Computed values

PtCoCu2Al6 in P3m1 | EAM (force field) (remark: without LO-TO splitting) | ω$_{max}$(Γ): 327 cm⁻¹
orthorhombic SiSe2 in Ibam, -1.5% biaxial strain in the (001) plane | LDA (remark: without LO-TO splitting) | ω$_{max}$(Γ): 501 cm⁻¹; vs experiment: unstrained SiSe2 (bulk chain structure of edge-sharing tetrahedra, Ibam): highest zone-centre phonon 515 cm⁻¹ (Raman)
CsLi3Ta4Se12 in Im-3 | PBEsol (remark: without LO-TO splitting) | ω$_{max}$(Γ): 365 cm⁻¹
IrNiCsCl$_{6}$ in No. 149 | SevenNet-l3i5+D3(BJ) (machine-learned potential) (remark: without LO-TO splitting) | ω$_{max}$(Γ): 337 cm⁻¹
ZrIr2Pt in P4/mmm | PBEsol (remark: without LO-TO splitting) | ω$_{max}$(Γ): 207 cm⁻¹
AgAuTi$_{2}$ in No. 51 | PET-OMAD-S (machine-learned potential) (remark: without LO-TO splitting) | ω$_{max}$(Γ): 285 cm⁻¹
Nb$_{2}$CoLaO$_{7}$Cl in No. 123 | PET-OMat-S (machine-learned potential) (remark: without LO-TO splitting) | ω$_{max}$(Γ): 958 cm⁻¹
SF$_{6}$ (sulfur(VI) fluoride) in No. 229, external pressure of 6 GPa | MACE-MPA-0+D3(BJ) (machine-learned potential) (remark: without LO-TO splitting) | ω$_{max}$(Γ): 822 cm⁻¹
AlIn$_{4}$N$_{5}$ in No. 8 | PET-OMat-S+D3(BJ) (machine-learned potential) (remark: without LO-TO splitting) | ω$_{max}$(Γ): 661 cm⁻¹
LiAuAl2Se4 in I-42m | PBEsol (remark: without LO-TO splitting) | ω$_{max}$(Γ): 404 cm⁻¹
NiBaS$_{3}$ in No. 194 | PET-OMAD-S (machine-learned potential) (remark: without LO-TO splitting) | ω$_{max}$(Γ): 339 cm⁻¹
Pd$_{2}$Co$_{2}$GeSi in No. 99 | r²SCAN (remark: doubtful; without LO-TO splitting) | ω$_{max}$(Γ): 420 cm⁻¹
C12H16HgN2S8 in C2/m | rVV10 (remark: without LO-TO splitting) | ω$_{max}$(Γ): 3122 cm⁻¹
LuCuO2 in R-3m | PBEsol (remark: without LO-TO splitting) | ω$_{max}$(Γ): 684 cm⁻¹
NiCo$_{10}$Fe in No. 25 | PET-OMat-S (machine-learned potential) (remark: without LO-TO splitting) | ω$_{max}$(Γ): 284 cm⁻¹
MoAg$_{4}$Te$_{4}$ in No. 121 | PET-OMat-S (machine-learned potential) (remark: without LO-TO splitting) | ω$_{max}$(Γ): 192 cm⁻¹
Ag5Sn4 in I4/mmm | PET-OMAD-S (machine-learned potential) (remark: without LO-TO splitting) | ω$_{max}$(Γ): 142 cm⁻¹
VKN$_{2}$ in No. 227 | PBEsol (remark: without LO-TO splitting) | ω$_{max}$(Γ): 1089 cm⁻¹
Zn$_{3}$Hg$_{3}$S$_{2}$Se$_{4}$ in No. 156 | r²SCAN (remark: without LO-TO splitting) | ω$_{max}$(Γ): 315 cm⁻¹
MgCdHg2S4 in P4mm | PET-MAD-S 1.6 (machine-learned potential) (remark: without LO-TO splitting) | ω$_{max}$(Γ): 256 cm⁻¹
AgIr in No. 221 | PBEsol (remark: without LO-TO splitting) | ω$_{max}$(Γ): 211 cm⁻¹
KSbBr4 in C2/m | PBEsol+D3 (remark: without LO-TO splitting) | ω$_{max}$(Γ): 186 cm⁻¹
SnLi$_{2}$MgS$_{4}$ in No. 111 | SOGGA (remark: without LO-TO splitting) | ω$_{max}$(Γ): 401 cm⁻¹
K$_{5}$Br$_{4}$I in No. 12 | PET-MAD-S 1.6 (machine-learned potential) (remark: without LO-TO splitting) | ω$_{max}$(Γ): 132 cm⁻¹